First-principles data

Ga3InN6Sc2 [Cm] by MACE-MPA-0 (machine-learned potential) → formation energy -0.6 eV per atom
MnGeSe3 [R3] by GGA-PBE (remark: not the ground state) → volume 22 Å³ per atom
AlBiGe2S5 [P3m1] by LDA → hole mass (harmonic mean over directions) 0.811 m_e
B4LaMn3O12 [R32] by PBE+U → formation energy -2.7 eV per atom
HT-clinoenstatite MgO3Si, -3% biaxial strain in the (001) plane by r²SCAN → mean in-plane stress, positive in tension -5.858 GPa
O8W3Zr [P1] by GGA-PBEsol → volume 10 Å³ per atom
KLaRuO4 [I4mm], +1.5% biaxial strain in the (001) plane by GGA-PBEsol → density of states at the Fermi level 0.627 states/eV per atom, energy relative to the unstrained cell 5.571 meV/atom, mean in-plane stress, positive in tension 4.614 GPa
zinc-blende ZnSe [F-43m], +1% biaxial strain in the (001) plane by GGA-PBEsol → volume 23 Å³ per atom; vs measured: unstrained ZnSe (F-43m): volume = 22.55 Å³/atom (diffraction)
AsGd3O7 [C2221] by PBE+U → largest spin moment on one atom 6.840 μB
gamma-N4Si3 by AM05 → volume 8 Å³ per atom; vs measured: N4Si3 (P63/m): volume = 10.39 Å³/atom (150 K, diffraction)
COV2 [R-3m], +1% biaxial strain in the (0001) plane by GGA-PBEsol → computed band gap 0.0 eV
CrMo5N8Zr2 [P2/m] by GGA-PBEsol → shortest distance from Zr to its first shell of neighbours 2.227 Å, longest distance from Zr to its first shell of neighbours 2.263 Å
AlGa2In3N6 [Cm] by MACE-MPA-0 (machine-learned potential) → bulk modulus 126 GPa
As4O3S3 [C2] by PBE+D3(BJ) → electron effective mass 0.54 electron masses
CHf2N2Ti [Imm2] by SevenNet-0 (machine-learned potential) → volume 11 Å³ per atom
GaLiMo2O8 [P-1], -3.6% biaxial strain in the (010) plane, other dimensions held by HSE06 → computed smallest direct gap 4.663 eV
ordered Sn0.5Ge0.25Si0.25 [Cm] by PBE+D3 → density of states within about 0.2 eV of the Fermi level 0.384 states/eV per atom, mean Fermi velocity 9.021 10⁵ m/s
layered Li2MnO3, +0.75% uniaxial strain along [100] by RPBE (remark: not the ground state) → largest spin moment on one atom 2.661 μB; vs measured: unstrained Li2MnO3 (monoclinic layered honeycomb, C2/m): ordered moment = 2.29 μB (single crystal, for Mn, 10 K, single-crystal neutron diffraction)
Mo4SSe3Te4 [Pm], -2.4% uniaxial strain along [010] by rev-vdW-DF2 → energy relative to the unstrained cell 6.262 meV/atom, uniaxial stress, positive in tension -3.739 GPa
ordered Ta0.5Nb0.5N [C2/m] by r²SCAN → density of states within about 0.2 eV of the Fermi level 0.316 states/eV per atom
Ca2MgZn3O6 [R3], -3% biaxial strain in the (0001) plane by GGA-PBEsol → electron effective mass 0.26 electron masses
ordered Sn0.5Ge0.5 [F-43m] by GGA-PBE → volume 31 Å³ per atom
BCo2FO3 [Pnma] by PBE+U → volume 10 Å³ per atom
ordered Ga0.5Al0.5P [P3m1], at 2 GPa by GFN1-xTB (tight binding) → volume 21 Å³ per atom
MoRe [Cmmm] by PET-OMAD-S (machine-learned potential) → formation energy 0.1 eV per atom
CsRbMnH6 [F-43m] by SCAN → largest spin moment on one atom 3.045 μB
ordered Pt2Ge0.25Si0.75 [Pm] by PW91 → density of states within about 0.4 eV of the Fermi level 0.167 states/eV per atom
TaNbO5 [Pmm2], +2% biaxial strain in the (100) plane, other dimensions held by HSE06@PBE → computed band gap 4.1 eV
S5SeSn3 [P3m1] by PBE+D3(BJ) → volume 23 Å³ per atom
ordered W0.5Mo0.5Se2, 2D sheet, +2% biaxial strain in its plane by WC → electron effective mass 0.39 electron masses
In3GaSe3S [P3m1], +3% biaxial strain in the (0001) plane by PBE+D3(BJ) → lattice constant a 4.036 Å, lattice constant c 16.05 Å, density 5.011 g/cm³, mean distance to the nearest neighbour 2.611 Å, shortest distance from S to its first shell of neighbours 2.568 Å, longest distance from S to its first shell of neighbours 2.568 Å
AsBGa5Sb5 [Pmm2] by GGA-PBEsol → density of states within about 0.4 eV of the Fermi level 0.096 states/eV per atom